Computed values

Within r2SCAN, Hf4C2AsP (P-6m2) is found to have an interband contribution to ε_2 at 3 eV of 16 and an interband contribution to ε_2 at 5 eV of 9.1.

Within r2SCAN, CrIn₃Mg₂S₈ (No. 166) is found to have an atomic volume of 21.6 A^3/atom.

SrCrO4 (I41/amd) was studied in r2SCAN, where its valence-band hole effective mass within the ab plane equals 4.5 m₀ and its hole mass parallel to the c-axis equals 10 m₀.

Within r2SCAN, GaGe₃Ni₂ (No. 20) is found to have a computed bandgap energy of 0.00 eV.

ScPtGa2 (Cmcm) was studied in r2SCAN, where its interband contribution to ε_2 at 3 eV equals 13 and its interband contribution to ε_2 at 5 eV equals 8.8.

Within r2SCAN, Ir₂NpSi₂ (No. 129) is found to have a product of resistivity and electron mean free path along the least favourable axis of 37.5 ×10⁻¹⁶ Ω m².

Within r2SCAN+U, CaF₆Mn₂ (No. 136) is found to have a m_e* (∥ ab) of 0.58 m₀ and a conduction-band effective mass along c of 0.55 m₀.

Ge₂Rh₅Sc₂Zn (No. 127) was studied in r2SCAN, where its Re ε_r at 633 nm wavelength equals -1.3 and its imaginary part of the dielectric function at 633 nm equals 19.

Within HSE06, Sr2ScPaO6 (P21/c) is found to have a computed minimum direct band gap of 5.51 eV, a computed fundamental gap including spin–orbit effects of 5.17 eV and a computed smallest direct gap including spin–orbit coupling (SOC) of 5.28 eV.

CuSn₂Y₃ (No. 62) was studied in r2SCAN, where its atomic volume equals 26.0 A^3/atom.

Within r2SCAN, CoPt₄ (No. 87) is found to have a single-crystal elastic constant C11 of 355 GPa, a single-crystal elastic constant C12 of 180 GPa, a single-crystal elastic constant C13 of 198 GPa, a single-crystal elastic constant C33 of 320 GPa, a single-crystal elastic constant C44 of 115 GPa and a single-crystal elastic constant C66 of 88.5 GPa.

GaZr₂ (No. 189) was studied in r2SCAN, where its formation enthalpy equals -0.50 eV per atom. Measurements on GaZr2 (I4/mcm) find a formation enthalpy of -160.2 kJ/mol (powder, high-temperature direct synthesis calorimetry).

Within r2SCAN+rVV10, C8H8N6NiS2 (P21/c) is found to have a single-crystal elastic constant C11 of 38.8 GPa, a single-crystal elastic constant C12 of 7.4 GPa, a single-crystal elastic constant C13 of 6.1 GPa, a single-crystal elastic constant C22 of 44.7 GPa, a single-crystal elastic constant C23 of 9.1 GPa and a single-crystal elastic constant C33 of 23.3 GPa.

Within r2SCAN+rVV10, PSSe₃Y (No. 2) is found to have a bulk modulus divided by modulus of rigidity of 2.08, a longitudinal acoustic velocity of 2.90 km s⁻¹, a speed of sound (transverse waves) of 1.57 km s⁻¹, a Debye velocity of 1.75 km s⁻¹, a characteristic Debye temperature Θ of 176 K and a theoretical minimum κ_L of 0.38 W/m·K.

Within r2SCAN, Ni₄PdPt₃ (No. 99) is found to have a bulk modulus K of 224 GPa.

SnCl₄·2H₂O (No. 60) was studied in r2SCAN+rVV10, where its electron density-of-states effective mass equals 0.68 m₀, its CB effective density of states at 300 K equals 1.4e+19 cm⁻³, its energy separation to the next conduction band equals 0.22 eV, its hole effective mass equals 2.4 m₀, its density of states effective mass of holes equals 4.5 m₀ and its effective density of states in the valence band at 300 K equals 2.4e+20 cm⁻³.

Al₃Au₂Sr (No. 12) was studied in r2SCAN, where its bulk modulus K equals 86 GPa.

Mg₂Pd₄Sr₃ (No. 12) was studied in r2SCAN, where its unscreened Drude ħω_p equals 4.10 eV, its minimum unscreened ħω_p over polarizations equals 3.39 eV, its lowest volume plasmon energy E_p equals 6.35 eV, its plasmonic FOM (−Re ε/Im ε) at 633 nm equals 0.58, its total solar absorptance of an opaque surface equals 39 % and its daylight transmittance of a 10 nm film equals 48 %.

AsSr (No. 61) was studied in r2SCAN+rVV10 shifted to the HSE06 gap, where its n (E ∥ a, λ = 589 nm) equals 3.93, its refractive index at 589 nm for light polarized along b equals 3.04 and its refractive index n in the crystallographic c direction at λ = 589 nm equals 4.12.

In₂NbTi₃ (No. 65) was studied in r2SCAN, where its computed bandgap energy equals 0.00 eV.

B₃C₂Y₂ (No. 65) was studied in r2SCAN, where its wavelength of the dip in reflectivity equals 500 nm and its minimum reflectance of the dip equals 29 %.

Al₁₂BaIr₆ (No. 166) was studied in r2SCAN, where its atomic volume equals 17.2 A^3/atom.

Within r2SCAN, AlCo₂Sn₃Y₂ (No. 8) is found to have a formation enthalpy of -0.45 eV per atom.

SrMgAu5 (I-4m2) was studied in r2SCAN, where its Sr 4d partial density of states at the Fermi level per eV per Sr atom equals 0.44 and its Au 5d partial density of states at the Fermi level per eV per Au atom equals 0.079.

AsLaSe₃ (No. 62) was studied in r2SCAN with spin–orbit coupling, where its magnitude of the valence-band spin splitting equals 0.00 meV, its valence-band spin-splitting coefficient α equals 0.00 eV Å, its conduction-band spin splitting equals 0.00 meV and its conduction-band spin-splitting coefficient α equals 0.00 eV Å.

Within HSE06, Ba₂CuLi₇N₄ (No. 44) is found to have a computed bandgap energy of 1.34 eV.

Within r2SCAN, Ga₃N₃Sc₂Zr₄ (No. 15) is found to have a product of resistivity and electron mean free path along the least favourable axis of 48.0 ×10⁻¹⁶ Ω m².

LaHCl2 (P63/mmc) was studied in HSE06, where its computed bandgap energy equals 5.69 eV.

Ni₃S₂Se₂V (No. 35) was studied in r2SCAN, where its selenium site moment equals 0.10 Bohr magnetons and its sulfur site moment equals 0.09 Bohr magnetons.

Mg₂Nd (No. 227) was studied in r2SCAN, where its formation enthalpy equals -0.13 eV per atom.

Within HSE06, K2P2O5F2 (C2/c) is found to have a computed minimum direct band gap of 7.17 eV and a computed fundamental gap including spin–orbit effects of 7.10 eV.

Within r2SCAN+U+rVV10, Cl₈CsMn₂Sn (No. 147) is found to have an atomic volume of 27.9 A^3/atom.